DFT results

compound; symmetry; system; method; remark; result; observed
AsF4; P1; at 6 GPa; MACE-MPA-0+D3(BJ) (machine-learned potential); without LO-TO splitting; highest phonon wavenumber at q = 0 (without LO–TO splitting) 731 cm^-1; -
Zn3MgS2Se2; P3m1, No. 156; on the lattice of CdZn3S2Se2; DFT (r2SCAN); without LO-TO splitting; highest phonon wavenumber at q = 0 (without LO–TO splitting) 345 cm^-1; -
Ni2LaP2; I4/mmm, No. 139; at 7.5 GPa; DFT (r2SCAN); -; mean atomic volume 15 Å³/atom; Ni2LaP2 (I4/mmm) at ambient pressure: volume = 15.47 Å³/atom (diffraction)
Ca2PdPtGa4Sn2; Amm2; -; MS2; -; electronic DOS in a window of about ±0.4 eV centered on the Fermi energy 0.360 states/eV per atom; -
OsMn2Si; Pmmm, No. 47; -; PET-OMat-S (machine-learned potential); -; mean atomic volume 12 Å³/atom; -
InScRb2Br6; R-3, No. 148; -; DFT (r2SCAN); -; calculated electronic band gap 2.6 eV; -
HfTiSe2Te2; Pm; +0.5% biaxial strain in the (100) plane; rVV10; -; "electronic DOS in a window of about ±0.2 eV centered on the Fermi energy 0.356 states/eV per atom; strain energy 0.336 meV atom⁻¹; mean in-plane normal stress in the tension-positive convention 0.480 GPa"; -
TiNbSi; I4mm; -; DFT-PBEsol; -; room-temperature resistivity 39 micro-ohm cm; -